{"formula": "hexagonal close-packed Ru", "xc": "vdW-DF3-opt2", "stiffness matrix element C33 [GPa]": 673, "stiffness matrix element C44 [GPa]": 195, "stiffness matrix element C66 [GPa]": 202, "lab value": "C33 = 640.5 GPa, C44 = 182.2 GPa (single crystal, 295 K, picosecond acoustics), C66 = 187.5 GPa (hcp, 300 K)"}
{"formula": "Be4B", "sg": "P4/nmm", "xc": "optB86b-vdW", "stiffness matrix element C33 [GPa]": 303, "stiffness matrix element C44 [GPa]": 173, "stiffness matrix element C66 [GPa]": 106}
{"formula": "CsCl-type FeAl", "xc": "vdW-DF3-opt2", "stiffness matrix element C33 [GPa]": 270, "stiffness matrix element C44 [GPa]": 144, "stiffness matrix element C66 [GPa]": 144}
{"formula": "fluorite-type SrCl2", "sg": "Fm-3m", "xc": "vdW-DF-cx", "stiffness matrix element C33 [GPa]": 72.8, "stiffness matrix element C44 [GPa]": 9.8, "stiffness matrix element C66 [GPa]": 9.8, "lab value": "C44 = 9.72 GPa"}
{"formula": "AlB2-type ScB2", "sg": "P6/mmm", "xc": "r2SCAN+D4", "stiffness matrix element C33 [GPa]": 406, "stiffness matrix element C44 [GPa]": 195, "stiffness matrix element C66 [GPa]": 239}
{"formula": "CaWO4", "sg": "I41/a", "xc": "r2SCAN+rVV10", "stiffness matrix element C33 [GPa]": 142, "stiffness matrix element C44 [GPa]": 35.7, "stiffness matrix element C66 [GPa]": 43.4, "lab value": "C33 = 128 GPa (single crystal, 293 K), C44 = 34 GPa (single crystal, 293 K), C66 = 40.3 GPa (1.5 K, ultrasound velocities)"}
{"formula": "Re2P", "sg": "Pnma", "xc": "PBEsol", "stiffness matrix element C33 [GPa]": 538, "stiffness matrix element C44 [GPa]": 227, "stiffness matrix element C66 [GPa]": 188}
{"formula": "Nb4AlC3", "sg": "P63/mmc", "xc": "optB88-vdW", "stiffness matrix element C33 [GPa]": 339, "stiffness matrix element C44 [GPa]": 157, "stiffness matrix element C66 [GPa]": 148}
{"formula": "crocoite (PbCrO₄)", "xc": "BEEF-vdW", "stiffness matrix element C33 [GPa]": 44.8, "stiffness matrix element C44 [GPa]": 21.2, "stiffness matrix element C66 [GPa]": 15.6}
{"formula": "scheelite-type HfGeO₄", "xc": "LDA", "stiffness matrix element C33 [GPa]": 372, "stiffness matrix element C44 [GPa]": 86.2, "stiffness matrix element C66 [GPa]": 103}
{"formula": "alpha-MoSi₂", "xc": "B3LYP", "stiffness matrix element C33 [GPa]": 480, "stiffness matrix element C44 [GPa]": 190, "stiffness matrix element C66 [GPa]": 177, "lab value": "C33 = 514 GPa (C11b, single crystal, 0 K values), C44 = 204.2 GPa, C66 = 193.6 GPa"}
{"formula": "hexagonal La₂O₃", "xc": "PBE+D3", "stiffness matrix element C33 [GPa]": 130, "stiffness matrix element C44 [GPa]": 62.2, "stiffness matrix element C66 [GPa]": 40.9}
{"formula": "MgAgAs-type ErPdSb", "xc": "LAK", "stiffness matrix element C33 [GPa]": 140, "stiffness matrix element C44 [GPa]": 53.1, "stiffness matrix element C66 [GPa]": 53.1}
{"formula": "jadarite NaLiHSiB₃O₈", "xc": "BLYP", "stiffness matrix element C33 [GPa]": 119, "stiffness matrix element C44 [GPa]": 28.9, "stiffness matrix element C66 [GPa]": 26.0}
{"formula": "perovskite KNiF₃", "sg": "Pm-3m, no. 221", "xc": "LAK", "stiffness matrix element C33 [GPa]": 171, "stiffness matrix element C44 [GPa]": 38.8, "stiffness matrix element C66 [GPa]": 38.8}
{"formula": "hexagonal Fe₂P", "xc": "vdW-DF3-opt2", "stiffness matrix element C33 [GPa]": 367, "stiffness matrix element C44 [GPa]": 135, "stiffness matrix element C66 [GPa]": 92.8}
{"formula": "MgAl₂O₄ spinel", "xc": "r2SCAN+rVV10", "stiffness matrix element C33 [GPa]": 285, "stiffness matrix element C44 [GPa]": 154, "stiffness matrix element C66 [GPa]": 154, "lab value": "C44 = 157.58 GPa (spinel, single crystal, 298 K)"}
{"formula": "C15 ZrMo2", "sg": "Fd-3m", "xc": "B3LYP", "stiffness matrix element C33 [GPa]": 252, "stiffness matrix element C44 [GPa]": 64.6, "stiffness matrix element C66 [GPa]": 64.6}
{"formula": "euclase (BeAlSiO₄(OH))", "xc": "PBE", "stiffness matrix element C33 [GPa]": 295, "stiffness matrix element C44 [GPa]": 98.4, "stiffness matrix element C66 [GPa]": 75.5}
{"formula": "BeAl2O4", "sg": "Pnma", "xc": "LDA", "stiffness matrix element C33 [GPa]": 527, "stiffness matrix element C44 [GPa]": 147, "stiffness matrix element C66 [GPa]": 150}
{"formula": "hexagonal ReB2", "sg": "P63/mmc", "xc": "revPBE", "stiffness matrix element C33 [GPa]": 999, "stiffness matrix element C44 [GPa]": 257, "stiffness matrix element C66 [GPa]": 236, "lab value": "C33 = 1023 GPa (hexagonal ReB2 type, 295 K, resonant ultrasound spectroscopy), C44 = 269 GPa (hexagonal ReB2 type, 295 K, resonant ultrasound spectroscopy), C66 = 241 GPa (hexagonal ReB2 type, 295 K, resonant ultrasound spectroscopy)"}
{"formula": "sphalerite ZnSe", "xc": "PBE+D3", "stiffness matrix element C33 [GPa]": 85.5, "stiffness matrix element C44 [GPa]": 38.5, "stiffness matrix element C66 [GPa]": 38.5, "lab value": "C44 = 39.84 GPa (cubic, single crystal, 300 K, ultrasonic)"}
{"formula": "geikielite (MgTiO3)", "sg": "R-3", "xc": "PBE0", "stiffness matrix element C33 [GPa]": 287, "stiffness matrix element C44 [GPa]": 83.8, "stiffness matrix element C66 [GPa]": 102}
{"formula": "rocksalt BaO", "xc": "SCAN", "stiffness matrix element C33 [GPa]": 133, "stiffness matrix element C44 [GPa]": 35.1, "stiffness matrix element C66 [GPa]": 35.1, "lab value": "C44 = 35.5 GPa (single crystal, 293 K, ultrasonic)"}